PBEsol run on tetragonal HfAsP [P4/nmm, #129] finished: bulk resistivity at room temperature = 34.4 μΩ-cm
vdW-DF-cx run on 1T-NbSe2 [P-3m1], +0.75% uniaxial strain along [1-100] finished: electronic density of states near the Fermi level (within about 0.2 eV) = 0.605 states/eV per atom, average vF = 4.569 10⁵ m/s, total energy per atom referenced to zero strain = 0.629 meV atom⁻¹, stress along the uniaxial loading direction (positive for tension) = 0.831 GPa
r²SCAN+D3(BJ)+SOC run on weberite-type La3TaO7, +1% uniaxial strain parallel to [100] finished: total energy per atom referenced to zero strain = 0.836 meV atom⁻¹, stress along the uniaxial loading direction (positive for tension) = 1.824 GPa
MACE-MPA-0 (machine-learned potential) run on tetragonal Ni2Sn [P4/nmm, #129] finished: min. optical phonon freq. at Γ (imag. as negative) = 80.06 1/cm
PBEsol+D3(BJ) run on BaCu3O4 [Cmmm], +3% biaxial strain in the (010) plane finished: magnetic moment = 0.06 μB per atom
r²SCAN run on chalcopyrite CuAlSe2, (100) plane strained biaxially by +2%, remaining dimensions unchanged finished: average nearest-neighbour interatomic distance = 2.438 Å, d_min(Cu–first shell) = 2.457 Å, maximum distance from Cu to its first-shell neighbors = 2.458 Å
r²SCAN run on trigonal YAgS2 [P3m1, #156] finished: orientationally averaged effective hole mass (harmonic average) = 0.995 m_0
r²SCAN+D3(BJ) run on monoclinic HfCl2IBr [Pc, #7] (remark: doubtful) finished: orientationally averaged effective hole mass (harmonic average) = 1.992 m_0
PBEsol run on cubic AlN [F-43m, #216], biaxially strained by -1.5% in the (001) plane finished: computed energy gap = 3.09 eV [observed: unstrained AlN (zincblende, F-43m): band gap = 5.4 eV (298 K)]
MACE-MPA-0 (machine-learned potential) run on scheelite-type CaMoO4 [I41/a, #88], biaxially strained by -0.5% in the (110) plane finished: atomic volume = 13.7 Å³/atom [observed: unstrained CaMoO4 (I41/a): volume = 12.99 Å³/atom (298 K, diffraction)]
HSE06 run on tetragonal Ni2AgIn [P4/mmm, #123] finished: atomic volume = 14.4 Å³/atom
HSE06 run on vacancy-ordered double perovskite Cs2HfBr6, initial symmetry I4/m finished: computed min. direct gap = 4.404 eV
HSE06 run on cubic Lu6AlGaN2 [Fm-3m, #225], in the Sc6AlGaN2 lattice finished: min. optical phonon freq. at Γ (imag. as negative) = 36.83 1/cm
PET-OMAD-S (machine-learned potential) run on chalcopyrite ZnSiP2 [I-42d, #122] finished: atomic volume = 18.7 Å³/atom
PBEsol+D3(BJ) run on Ag2GeS2Te [Cmc21] finished: atomic volume = 23.5 Å³/atom
r²SCAN run on trigonal Ba5V4O15 [P-3m1, #164] finished: mass density = 5.952 g/cc, average nearest-neighbour interatomic distance = 2.004 Å, lattice constant a = 5.628 Å, unit-cell edge length c = 11.50 Å, mean first-shell distance at the V site = 1.849 Å
r²SCAN run on Cs2HgI [Cmcm] finished: ΔEf = -1.05 eV/atom
r²SCAN run on monoclinic Cs2YSbTe4 [P2/m, #10] finished: ΔEf = -1.14 eV/atom
AFQMC run on rhombohedral KIBr2 [R-3m, #166] finished: E_coh = 2.232 eV/atom
LDA run on triclinic MgGa2SeS2Te [P1, #1] finished: computed energy gap = 1.75 eV
PBEsol run on rhombohedral RbCd4P2As [R-3m, #166] finished: atomic volume = 25.2 Å³/atom
optB88-vdW run on Mn6AlGaN2 [Fm-3m] finished: electronic density of states near the Fermi level (within about 0.2 eV) = 0.698 states/eV per atom, spin polarization near the Fermi level = -29.66 %, largest local spin magnetic moment μ_spin = 0.997 μB
PET-OMAD-S+D3(BJ) (machine-learned potential) run on monoclinic Li2MgZrSe4 [P2/m, #10] finished: ΔEf = -1.33 eV/atom
DD-RSH-CAM run on γ-Mg2SiO4, +1.5% uniaxial strain parallel to [111] finished: computed min. direct gap = 9.067 eV [observed: unstrained Mg2SiO4 (forsterite, Pnma): band gap = 8.7 eV (300 K, normal-incidence specular reflectance)]
r²SCAN run on Zn2SnSe4 [I-4], at 6 GPa finished: lattice constant a = 5.428 Å, unit-cell edge length c = 10.87 Å, mass density = 5.863 g/cc, average nearest-neighbour interatomic distance = 2.425 Å, d_min(Sn–first shell) = 2.511 Å, maximum distance from Sn to its first-shell neighbors = 2.511 Å
r²SCAN+D3(BJ)-ATM run on Sn2S3Se [C2/m] finished: atomic volume = 24.4 Å³/atom
r²SCAN run on orthorhombic CN [Pnnm, #58], biaxially strained by -3% in the (010) plane finished: min. optical phonon freq. at Γ (imag. as negative) = 351.7 1/cm
BEEF-vdW run on hexagonal ZrPtGa [P63/mmc, #194] finished: electronic density of states near the Fermi level (within about 0.2 eV) = 0.548 states/eV per atom
SevenNet-0 (machine-learned potential) run on PdPtNi2 [P4/mmm] finished: ΔEf = -0.04 eV/atom
PBEsol run on monoclinic Cu2HgSiSeTe3 [Cm, #8], -3.6% uniaxial strain parallel to [100] (remark: without LO-TO splitting) finished: top zone-centre optical mode = 372 1/cm
PET-OMAD-S (machine-learned potential) run on trigonal KIrTe2 [P-3m1, #164] finished: atomic volume = 27.7 Å³/atom
GFN1-xTB (tight binding) run on CSi9 [I-4] finished: K0 = 104 GPa